First-principles data

Formula & Space group & System & Theory & Remark & Result & experimental value \\
\hline
SnPb$_2$Se$_2$Te & C2/m, #12 & Sb$_\text{Sn}$ defect, 1 out of 5 & LDA & - & computed gap between filled and empty levels 0.000 eV & - \\
Mg$_4$ZnO$_5$ & Immm, #71 & (001)-oriented surface, d$_{slab}$ = 22.6 Å & HSE06@PBE & - & computed band gap 3.45 eV & - \\
WMoTe4 & P-6m2 & Bi substituting for W, under -1.6% of biaxial strain in the (0001) plane, 1 in 4 & PET-MAD-S 1.6 (machine-learned potential) & doubtful: it includes the strain energy of another functional's geometry & substitution energy 3.01 eV & - \\
NaCl-type SnS & - & - & r²SCAN & - & volume 24.5 Å³ per atom & volume 24.39 Å³/atom (diffraction) \\
PdSeS & P21/c & - & PBE & doubtful: it includes the strain energy of another functional's geometry & energy of formation -0.22 eV per atom & - \\
Cd4Mg4Se3Te5 & Pm & - & r²SCAN & - & density 4.654 g/cm³; mean distance to the nearest neighbour 2.686 Å; lattice constant a 7.732 Å; lattice constant b 4.489 Å; lattice constant c 14.85 Å; β of the conventional cell 100.2 ° & - \\
tetragonal ZrOS & P4/nmm, #129 & (100)-oriented surface, d$_{slab}$ = 10.7 Å & r²SCAN & - & electron affinity 4.29 eV & - \\
quartz (SiO$_2$) & P3$_2$21, #154 & (0001)-oriented surface, d$_{slab}$ = 7.3 Å & HSE06@PBE & - & computed smallest direct gap 5.593 eV & bulk SiO2 (P42/mnm): optical gap 8.75 eV (single crystal, 290 K, optical absorption threshold) \\